With LDA, we obtain for ordered PbS₀.₅Se₀.₅ (P4/mmm) ((110) in-plane biaxial strain of -1.2%) a mean atomic volume of 26 Å^3/atom.
Calculations on GeSi5 (P3m1) with PET-OMAD-S (machine-learned potential) yield a mean atomic volume of 20 Å^3/atom.
With PBE+D3, we obtain for ordered Hg₀.₂₅Zn₀.₇₅S (Pm) (under 1.5 GPa pressure) a mean atomic volume of 21 Å^3/atom.
With PET-OMat-S+D3(BJ) (machine-learned potential), we obtain for tantalum(V) oxide (Cmmm) a mean atomic volume of 14 Å^3/atom. Experimentally, Ta2O5 (Pmmm) has a volume of 12.73 Å³/atom (diffraction).
Calculations on GeSb₂Se₄ (I4̄m2) with LDA yield a mean atomic volume of 25 Å^3/atom.
Calculations on titania(B) (C2/m) (uniaxially strained by +1.2% along [010]) with SevenNet-0 (machine-learned potential) yield a mean atomic volume of 12 Å^3/atom. When unstrained TiO2 (P42/mnm) is measured, the volume is 10.39 Å³/atom (diffraction).
With r2SCAN, we obtain for ordered Mg₀.₅Cd₀.₅S₀.₂₅Se₀.₂₅Te₀.₅ (Pmm2) a mean atomic volume of 30 Å^3/atom.
With LDA, we obtain for Cr2S3 (R-3) a mean atomic volume of 15 Å^3/atom.